Calculations on silver substituting for magnesium (Ag_Mg) in MgAu2F8 [P21/c, no. 14] (1/4 substitution) with HISS (remark: doubtful) yield a computed largest eigenvalue gap in the neighborhood of the Fermi level of 3.559 eV.

With PBE0, we obtain for Cd6HgSe3Te4 [Imm2] a computed largest eigenvalue gap in the neighborhood of the Fermi level of 1.643 eV and a computed HOMO-LUMO energy gap ΔE_HL of 1.643 eV.

With HSE06, we obtain for ordered In0.625Al0.375Sb [Cm, no. 8] a computed largest eigenvalue gap in the neighborhood of the Fermi level of 0.744 eV and a computed HOMO-LUMO energy gap ΔE_HL of 0.744 eV.

Calculations on Ag4TiTe4 [I-42m, no. 121] with r²SCAN+rVV10 yield a computed largest eigenvalue gap in the neighborhood of the Fermi level of 1.127 eV and a computed HOMO-LUMO energy gap ΔE_HL of 1.127 eV.

Calculations on CdZn2Te3 [Cmc21] with r²SCAN yield a computed largest eigenvalue gap in the neighborhood of the Fermi level of 1.576 eV and a computed HOMO-LUMO energy gap ΔE_HL of 1.576 eV.

With r²SCAN, we obtain for Cu substituting for Cd (site 1 of 6) in Cd2SSe [Pm] (1 in 12) (remark: doubtful: the moment doesn't fit the electron count, so bands are partly filled on this k-mesh) a computed largest eigenvalue gap in the neighborhood of the Fermi level of 0.816 eV and a computed HOMO-LUMO energy gap ΔE_HL of 0.000 eV.

Calculations on NaGaGeS4 [I-4, no. 82] with DD-r²SCANH yield a computed largest eigenvalue gap in the neighborhood of the Fermi level of 4.777 eV and a computed HOMO-LUMO energy gap ΔE_HL of 4.777 eV.

Calculations on ordered In0.25Al0.75Te [P63mc, no. 186] with r²SCAN+rVV10 yield a computed largest eigenvalue gap in the neighborhood of the Fermi level of 1.053 eV and a computed HOMO-LUMO energy gap ΔE_HL of 1.053 eV.

With HSE06, we obtain for neutral interstitial oxygen (O_i) in calcium metatantalate [C2/m, no. 12] (36-atom simulation cell) a computed largest eigenvalue gap in the neighborhood of the Fermi level of 5.236 eV and a computed HOMO-LUMO energy gap ΔE_HL of 5.236 eV. Experimentally, undoped CaTa2O6 (phase not stated) has a band gap of 4.0 eV.

Calculations on tantalum pentoxide [Cmmm, no. 65] with HISS yield a computed largest eigenvalue gap in the neighborhood of the Fermi level of 4.460 eV and a computed HOMO-LUMO energy gap ΔE_HL of 4.460 eV. As measured, Ta2O5 (Amm2) has a band gap of 4.0 eV (powder, diffuse reflectance).

With LDA, we obtain for selenium substituting for cadmium (Se_Cd) in wurtzite cadmium telluride [P63mc, no. 186] (1/18 substitution) a computed largest eigenvalue gap in the neighborhood of the Fermi level of 0.593 eV and a computed HOMO-LUMO energy gap ΔE_HL of 0.593 eV. Measurements on CdTe (P63mc) find a band gap of 1.47 eV (film, UV-Vis absorption).

Calculations on the neutral tellurium vacancy (Vac_Te) (site 3 of 4) in Mo2VReTe8 [Imm2, no. 44] (24-atom simulation cell) with HSE06 yield a computed largest eigenvalue gap in the neighborhood of the Fermi level of 0.505 eV and a computed HOMO-LUMO energy gap ΔE_HL of 0.505 eV.

With r²SCAN+rVV10, we obtain for AgAlGeO4 [I-4, no. 82] a computed largest eigenvalue gap in the neighborhood of the Fermi level of 2.068 eV and a computed HOMO-LUMO energy gap ΔE_HL of 2.068 eV.

With HSE06, we obtain for cobalt substituting for tantalum (Co_Ta) in baddeleyite-type TaNO (1/8 substitution) a computed largest eigenvalue gap in the neighborhood of the Fermi level of 1.692 eV and a computed HOMO-LUMO energy gap ΔE_HL of 1.692 eV. As measured, undoped TaNO (P21/c) has a band gap of 2.5 eV.

With HSEsol, we obtain for tellurium substituting for selenium (Te_Se) (site 1 of 4) in ordered Sn0.75Ge0.25Se [Pm, no. 6] (1/16 substitution) a computed largest eigenvalue gap in the neighborhood of the Fermi level of 0.956 eV and a computed HOMO-LUMO energy gap ΔE_HL of 0.956 eV.

Calculations on Al7As6Sb [R3m, no. 160] with HSE06 yield a computed largest eigenvalue gap in the neighborhood of the Fermi level of 1.104 eV and a computed HOMO-LUMO energy gap ΔE_HL of 1.104 eV.

With PBEsol+D3(BJ), we obtain for MgCd3Zn2O6 [Cm, no. 8] a computed largest eigenvalue gap in the neighborhood of the Fermi level of 0.300 eV and a computed HOMO-LUMO energy gap ΔE_HL of 0.300 eV.

With DD-r²SCANH, we obtain for niobium substituting for gallium (Nb_Ga) in digallium pentatelluride [I4/m, no. 87] (6.25% Nb substitution) a computed largest eigenvalue gap in the neighborhood of the Fermi level of 1.101 eV, a computed HOMO-LUMO energy gap ΔE_HL of 1.101 eV, a total magnetic moment per cell of 2 μB and a maximum spin magnetic moment on a single atom of 1.426 μB. Experimentally, Ga2Te5 (I4/m) has a smallest direct gap of 1.36 eV (film, optical absorption corrected for scattering).

With GGA-PBEsol, we obtain for mercury substituting for gallium (Hg_Ga) in Sr3Ga2P4 [C2/c, no. 15] (1/8 substitution) a computed largest eigenvalue gap in the neighborhood of the Fermi level of 0.931 eV and a computed HOMO-LUMO energy gap ΔE_HL of 0.000 eV.

Calculations on neutral antisite phosphorus on the silicon sublattice (P_Si) (site 1 of 2) in PdSi3P4 [I-42m, no. 121] (32-atom simulation cell) with GGA-PBEsol yield a computed largest eigenvalue gap in the neighborhood of the Fermi level of 0.260 eV and a computed HOMO-LUMO energy gap ΔE_HL of 0.000 eV.

Calculations on gallium substituting for zinc (Ga_Zn) in zinc cyanamide [I-42d, no. 122] (1/12 substitution) with DSH yield a computed largest eigenvalue gap in the neighborhood of the Fermi level of 2.989 eV, a computed HOMO-LUMO energy gap ΔE_HL of 2.491 eV, a total magnetic moment per cell of 1 μB and a maximum spin magnetic moment on a single atom of 0.209 μB. In the lab, undoped ZnCN2 (I-42d) shows a band gap of 4.32 eV (indirect gap).

Calculations on MgP2 [Pna21] with HSE06 yield a computed largest eigenvalue gap in the neighborhood of the Fermi level of 2.078 eV and a computed HOMO-LUMO energy gap ΔE_HL of 2.078 eV.

With HSE06, we obtain for a neutral S vacancy (site 1 of 5) in HgZn6S5Se2 [R3m] (42-atom cell) a computed largest eigenvalue gap in the neighborhood of the Fermi level of 1.183 eV and a computed HOMO-LUMO energy gap ΔE_HL of 1.183 eV.

Calculations on Pb3Hf2TiO9 [P3m1, no. 156] with GGA-PBEsol yield a computed largest eigenvalue gap in the neighborhood of the Fermi level of 2.748 eV and a computed HOMO-LUMO energy gap ΔE_HL of 2.748 eV.